Simulation summary

ordered NaIn0.4Ga0.6O2 (P-1)
functional: r2SCAN+rVV10
energy of formation: -2.01 eV/atom

NiPd3Te4Se4 (P3m1)
functional: r2SCAN+rVV10
energy of formation: -0.32 eV/atom

La9C48O8 (P-3m1)
functional: r2SCAN+rVV10
energy of formation: -0.75 eV/atom

antiperovskite La3SnC
functional: r2SCAN+rVV10
energy of formation: -0.63 eV/atom

La5CTe4 (I4/m)
functional: r2SCAN+rVV10
energy of formation: -1.48 eV/atom

PbBe4TiO7 (P63mc)
functional: r2SCAN
energy of formation: -2.79 eV/atom

Ba2Sc6C3Te6 (P-31m)
functional: r2SCAN
energy of formation: -1.00 eV/atom

Ba6Ti5OS15 (C2221)
functional: r2SCAN
energy of formation: -2.10 eV/atom

TiAg (P-3m1)
functional: r2SCAN
energy of formation: 0.06 eV/atom
lab value: TiAg (P4/nmm): formation enthalpy = -3.199 kJ/mol (powder, direct synthesis calorimetry)

YAg5Te4 (P2/c)
functional: r2SCAN+rVV10
energy of formation: -0.44 eV/atom

Bi2(SO4)3 (bismuth(III) sulfate) (C2/c)
functional: r2SCAN
energy of formation: -1.47 eV/atom
lab value: Bi2(SO4)3 (phase not stated): formation enthalpy = -607.1 kcal/mol (298 K)

Mn5O8 (P63mc)
functional: r2SCAN+U
energy of formation: -1.94 eV/atom